With DFT (r2SCAN), we obtain for RuBe16Sn8Ge7As32 (space group P-4) a shear modulus μ of 51 GPa and a modulus of elasticity of 123 GPa.
With DFT (r2SCAN), we obtain for Sr2Pt3Ga5 (space group Ibam, no. 72) a cell volume per atom of 19.6 Å³ per atom.
Calculations on interstitial S in Nb2C (space group P-3m1) with DFT (r2SCAN) (remark: with one C atom pushed out of its site) yield a change in cell volume induced by one extra sulfur atom of 11.9 Å3.
With DFT (r2SCAN), we obtain for the (111) surface of SrAl2O4 (space group Cmcm) (remark: perhaps lowered by a distortion) a surface energy per unit area of 0.65 J/m^2.
Calculations on interstitial Be in BaNiGe (space group Pnma) with DFT (r2SCAN) (remark: with one Ni atom pushed out of its site) yield a change in cell volume induced by one extra beryllium atom of 4.6 Å3.
Calculations on Hf3Co2Si3 (space group Cmcm) with DFT (r2SCAN) yield a shear modulus μ of 112 GPa and a modulus of elasticity of 278 GPa.
Calculations on Pt5HgP (space group P4/mmm, no. 123) with DFT (r2SCAN) yield a density ρ of 17.99 g/cc, an E_hull (compound itself excluded from the hull) of -4 meV/atom, a cohesive energy per atom of 4.84 eV per atom and a DOS at the Fermi level of 0.39 per eV per atom.
With r²SCAN+U, we obtain for Li2Ni3SnO8 (space group C2/m) a calculated E_gap of 0.41 eV.
Calculations on PrHfSbO6 (space group P312, no. 149) with hybrid DFT (HSE06) (remark: without spin-orbit coupling) yield a minimum vertical separation between the two lowest conduction bands near the CBM (HSE06, up to 5 eV) of 2.38 eV.
Calculations on the Ag2MgGeTe4(101) surface (space group I-4, no. 82) with DFT (r2SCAN) (remark: may be polar) yield a surface energy per unit area of 0.33 J/m^2.
With r²SCAN+rVV10, we obtain for the BaHgSe2(010) surface (space group Pmc21, no. 26) a surface energy per unit area of 0.55 J/m^2.
Calculations on the BeCdSi2As4(103) surface (space group I-4, no. 82) with DFT (r2SCAN) (remark: may be polar) yield a surface energy per unit area of 0.81 J/m^2.
With r²SCAN+rVV10, we obtain for TlAgCdTe3 (space group Cm) a cell volume per atom of 34.6 Å³ per atom.
Calculations on KU2O6 (space group Fm-3m, no. 225) with DFT (r2SCAN) (remark: the magnetic order is undecided) yield a largest atomic magnetic moment of 0.90 μ_B, a saturation magnetization of 0.08 T and a magnetic energy difference ΔE = E_other − E_FM (lowest-energy other order) of 0.0 meV per magnetic atom.
Experiment gives Ag2Mo2O7 (P-1) a volume of 13.37 Å³/atom (diffraction). Calculations on Ag2Mo2O7 (space group P-1) with DFT (r2SCAN) yield a cell volume per atom of 13.3 Å³ per atom.
Calculations on AgZn2AlO4 (space group I-42m) with DFT (r2SCAN) yield a density ρ of 5.65 g/cc, an E_hull (compound itself excluded from the hull) of 91 meV/atom and a cohesive energy per atom of 4.41 eV per atom.